Computed values

Q: What does DFT-r2SCAN give for Sc2Rh4InAl [P4/mmm]?
A: The atomic volume is 15.6 Å3/atom.

Task: estimate the DFT-HSE06 result for NiCo2Pt [P3m1].
Answer: atomic volume 12.9 Å3/atom

Q: What does DFT-PBEsol give for IrRhNi2Al4 [P4/mmm]?
A: The atomic volume is 12.5 Å3/atom.

Q: What does DFT-HSE06 give for Sc6TeSe [Amm2]?
A: The atomic volume is 22.5 Å3/atom.

As measured, Na3BiO4 (P2/c) has a volume of 13.08 Å³/atom (diffraction).
Task: estimate the SevenNet-0 (machine-learned potential) result for Na3BiO4 [P2/c].
Answer: atomic volume 13.6 Å3/atom

Q: What does SevenNet-0+D3(BJ) (machine-learned potential) give for Hg3Zn2Te5 [R3m]?
A: The atomic volume is 32.1 Å3/atom.

Q: What does DFT-PBEsol give for Hf4Ni3Au [Pm]?
A: The atomic volume is 16.7 Å3/atom.

Q: What does DFT-PBEsol give for Ba2SnSiGe2 [Pc]?
A: The atomic volume is 28.5 Å3/atom.

Task: estimate the PET-OMAD-S (machine-learned potential) result for CuAsSe2 [Pna21] (remark: doubtful: it relaxed to a cell whose proportions differ from the given one's by over 8%).
Answer: atomic volume 21.9 Å3/atom

Task: estimate the MACE-MPA-0 (machine-learned potential) result for Y4Ga2O [I4/mmm].
Answer: atomic volume 23.2 Å3/atom

Q: What does DFT-r2SCAN give for Ca4La [R-3m]?
A: The atomic volume is 41.9 Å3/atom.

Q: What does DFT-r2SCAN give for LaAuO [R-3m]?
A: The atomic volume is 21.3 Å3/atom.